{"formula": "SnSe2", "case": "sheet", "xc": "DFT (PBE)", "ionisation energy [eV]": 5.95}
{"formula": "clausthalite (PbSe)", "case": "(001) surface plane, film 18.6 angstroms in thickness", "xc": "DFT (PBE)", "ionisation energy [eV]": 4.52}
{"formula": "TiSn2S3Se3", "sg": "#146", "case": "two-dimensional (2D) nanosheet, N = 2 layers", "xc": "r2SCAN+rVV10", "remark": "doubtful", "ionisation energy [eV]": 6.37}
{"formula": "(0001)-oriented SnO2 surface", "sg": "#152", "case": "film 10.4 angstroms in thickness", "xc": "DFT (r2SCAN)", "ionisation energy [eV]": 7.68, "measured": "SnO2 (rutile, P42/mnm): ionisation energy 8.5 eV"}
{"formula": "(010)-oriented cotunnite-type CaF2 surface", "case": "film 5.5 angstroms in thickness", "xc": "vdW-DF-C09", "ionisation energy [eV]": 7.92, "measured": "CaF2 (Fm-3m): ionisation energy 11.96 eV (printed as work function, Fermi energy plus half the gap)"}
{"formula": "(110)-oriented GaP surface", "case": "film 11.7 angstroms in thickness", "xc": "WC", "ionisation energy [eV]": 5.32, "measured": "ionisation energy 5.98 eV (single crystal, (110) face, 1x1 surface)"}
{"formula": "(11-20)-oriented CuPt-ordered Ga2PAs surface", "case": "film 5.8 angstroms in thickness", "xc": "DFT (PBE)", "ionisation energy [eV]": 5.19}
{"formula": "SnBiSbTe4", "sg": "#160", "case": "two-dimensional (2D) nanosheet, 1L nanosheet", "xc": "r2SCAN+rVV10", "remark": "doubtful", "ionisation energy [eV]": 5.17}